When Ta5Al3 (I4/mcm) is calculated with PET-MAD-S 1.6 (machine-learned potential) (remark: without LO-TO splitting), the highest optical phonon frequency at Γ is 481 1/cm.
We ran PET-OMat-S (machine-learned potential) on Pd5Mn (Cmmm) and found that its bulk modulus K is 147 GPa.
When HZn2PSe5 (P-1, no. 2) is calculated with r2SCAN meta-GGA, the atomic volume is 25 Å³/atom.
We ran r2SCAN meta-GGA on Pd4Mn3 (C2/m, no. 12) (remark: not the ground state) and found that its bulk modulus K is 134 GPa.
When CuSmGe (P4/nmm, no. 129) is calculated with DFT (PBEsol) (remark: not the ground state), the atomic volume is 20 Å³/atom.
When AlAg2Ti (P4/mmm, no. 123) is calculated with HSE06 hybrid DFT, the magnetization M is 0.3 Bohr magnetons per atom.
We ran HSE06+D3(BJ) on C7H3IN4 (P21, no. 4) (external pressure of 1.5 GPa) (remark: doubtful) and found that its CBM effective mass is 4.19 m_0.
We ran DFT (PBEsol) on SnAg2Ba2Se4S (Cm, no. 8) and found that its theoretical density is 6.226 g/cm^3, its mean nearest-neighbor separation is 2.753 Å, its a is 12.93 Å, its b lattice parameter is 4.203 Å, its c-axis length is 10.69 Å and its β angle of the conventional unit cell is 118.4 deg.
When ZrSnS2Se2 (Cm) is calculated with PET-MAD-S 1.6 (machine-learned potential), the bulk modulus K is 40 GPa.
We ran r²SCAN+D3(BJ) on CO2 (Pbcn, no. 60) (external pressure of 1.5 GPa) and found that its atomic volume is 13 Å³/atom. As measured, CO2 (Pa-3) at ambient pressure has a volume of 14.82 Å³/atom (150 K, diffraction).
When Au2CoSn (F-43m) is calculated with r2SCAN meta-GGA (remark: doubtful), the lowest zone-center optical phonon frequency (negative if imaginary) is 88.71 1/cm.
We ran PET-MAD-S 1.6 (machine-learned potential) on Ru8Nb (I4/mmm, no. 139) and found that its E_form is 0.0 eV atom⁻¹.
We ran rVV10 on C2H8MnN2O4Te2 (P21/c, no. 14) (external pressure of 8 GPa) and found that its hole effective mass (harmonic mean over directions) is 0.985 m_0 and its maximum spin magnetic moment on a single atom is 4.080 Bohr magnetons.
We ran r2SCAN meta-GGA on Hf2N (I41/amd) and found that its near-Fermi-level density of states (DOS, window half-width ≈ 0.2 eV) is 0.402 states/eV per atom.
We ran PET-OMat-S (machine-learned potential) on W2TiCr2N5 (P-6m2, no. 187) (P-6m2 ordering, 10% unlike pairs) and found that its highest Γ-point phonon frequency of the simulation cell is 627.9 1/cm and its energy difference ΔE with respect to the P3m1 arrangement having 10% dissimilar-atom pairs is -0.082 meV per atom.
When Al2TaTi3N2 (P-3m1, no. 164) (uniaxial [11-20] strain of -1%) is calculated with PET-MAD-S 1.6 (machine-learned potential), the strain-induced change in total energy is 1.098 meV per atom and the uniaxial stress σ (positive in tension) is -2.568 GPa.
We ran HSE06 hybrid DFT on PtSe5SF2 (P1, no. 1) (fixed NiSe5SF2 cell) and found that its computed Eg (direct) is 2.102 eV.
When VTiSi4 (F222) (+3% biaxial strain in the (001) plane) is calculated with DFT (PBEsol), the near-Fermi-level density of states (DOS, window half-width ≈ 0.2 eV) is 0.345 states/eV per atom, the strain-induced change in total energy is 24.82 meV per atom and the mean in-plane normal stress in the tension-positive convention is 9.342 GPa.
When CdPb2Te3 (I4/mmm, no. 139) is calculated with HSE06 hybrid DFT, the bulk modulus K is 42 GPa.
When GdSF (P4/nmm, no. 129) is calculated with B3PW91, the computed band gap is 2.2 eV. Experiment gives GdSF (P4/nmm) a band gap of 2.53 eV (optical absorption edge).
We ran HSE06 hybrid DFT on SnGd4PTe2 (Imma, no. 74) (C2/m ordering, 62% unlike pairs) and found that its spin polarization near the Fermi level is 21.66 % and its maximum spin magnetic moment on a single atom is 7.095 Bohr magnetons.
When Al5GaP5As (Pmm2) is calculated with GLLB-SC, the CBM effective mass is 0.33 m_0.
When open-framework Si (Si24) (Cmcm) (+1.6% uniaxial strain along [001]) is calculated with MS0, the atomic volume is 22 Å³/atom. As measured, unstrained Si (Fd-3m) has a volume of 20.02 Å³/atom (diffraction).
We ran r²SCAN+D3(BJ) on Ti2HfTe6 (P-31m, no. 162) (-2.4% biaxial strain parallel to (0001)) and found that its a is 6.508 Å, its c-axis length is 6.738 Å, its theoretical density is 6.987 g/cm^3, its mean nearest-neighbor separation is 2.774 Å, its minimum first-shell distance around Hf is 2.829 Å and its d_max from Hf to its first coordination shell is 2.829 Å.
When In4CuAu4 (I-42m, no. 121) is calculated with optB88-vdW (remark: doubtful: it includes the strain energy of another functional's geometry), the E_form is -0.1 eV atom⁻¹.
We ran PET-OMat-S (machine-learned potential) on ZrNb4B6 (Cmmm, no. 65) and found that its G_Hill is 196.0 GPa, its polycrystalline Young's modulus (Hill) is 467.0 GPa, its Poisson's ratio from the Hill-averaged bulk and shear moduli is 0.191, its vL (polycrystal) is 8.503 km/s, its aggregate shear-wave velocity VS is 5.253 km/s and its ΘD (elastic) is 770.6 K.
We ran DFT (PBEsol) on Al2FeV3C2 (P3m1, no. 156) and found that its atomic volume is 11 Å³/atom.
We ran HLE17 on GaInLa2C2O2 (P3m1, no. 156) and found that its CBM effective mass is 0.95 m_0.
We ran r2SCAN meta-GGA on NiScNO (Pmmm, no. 47) and found that its maximum spin magnetic moment on a single atom is 1.488 Bohr magnetons.
When BaPd3Ge (I4mm) is calculated with r2SCAN meta-GGA, the atomic volume is 21 Å³/atom.
We ran SevenNet-0 (machine-learned potential) on VCu2Ge (I4/mmm) (+1% uniaxial strain along [110]) and found that its strain-induced change in total energy is 0.781 meV per atom and its uniaxial stress σ (positive in tension) is 1.866 GPa.
When Sn2CaBaO6 (P4/mmm, no. 123) is calculated with r2SCAN meta-GGA, the E_form is -2.4 eV atom⁻¹.